DFT results

Y4AlN5 (R-3m) by PET-MAD-S 1.6 (machine-learned potential) -> bulk elastic modulus 163 GPa
neodymium cuprate (Nd2CuO4) (I4/mmm) by GGA-PBE -> mean density of states in a window of roughly ±0.2 eV centred on E_F 1.574 states/eV per atom, degree of spin polarisation around E_F 95.20 %, largest on-site spin moment 2.853 μ_B; vs experimental value: ordered moment = 1.3 μB (for Nd, 0.4 K, neutron diffraction)
SnSiO4 (P321) by GGA-PBE -> formation energy per atom -1.96 eV per atom
W2Mo5CrN8 (Pm) by GGA-PBEsol -> atomic volume 9.7 A^3/atom
Sc6BiSb (P-6m2) by rSCAN (remark: doubtful: it includes the strain energy of another functional's geometry) -> formation energy per atom -0.46 eV per atom
CaInNH2 (P-6m2), at 3 GPa by vdW-DF-cx -> atomic volume 17.3 A^3/atom
CdSn2O3, 2D sheet, with the lattice vectors of MgSn2O3 by DFT-LDA -> ionization energy 4.95 eV
WGe2 (I4/mmm), at 3 GPa by GGA-PBEsol -> min. optical phonon freq. at Γ (imag. as negative) 176.5 cm⁻¹
Cs2Pb2Cl3Br3 (Pmmm), +2.4% [010] uniaxial strain by GGA-PBEsol -> computed smallest direct gap 1.386 eV; vs experimental value: unstrained CsPbBr1.5Cl1.5 (alloy, Pnma): band gap = 2.72 eV
Na2Hf3Cl8 (R-3m), with the lattice vectors of Na2Ti3Cl8 by GGA-PBEsol -> computed energy gap 0.00 eV
KAg3Se2 (C2/m), (010) plane strained biaxially by -1.5% by GGA-PBE (remark: doubtful: the gap is so narrow that the bands may be crossed or inverted) -> computed energy gap 0.02 eV; vs experimental value: unstrained KAg3Se2 (C2/m): optical gap = 1.0 eV (roughly, an indirect gap, at an unstated temperature, by UV–vis spectroscopy)
MoRh3 (Pm-3m) by GGA-PBEsol -> bulk elastic modulus 303 GPa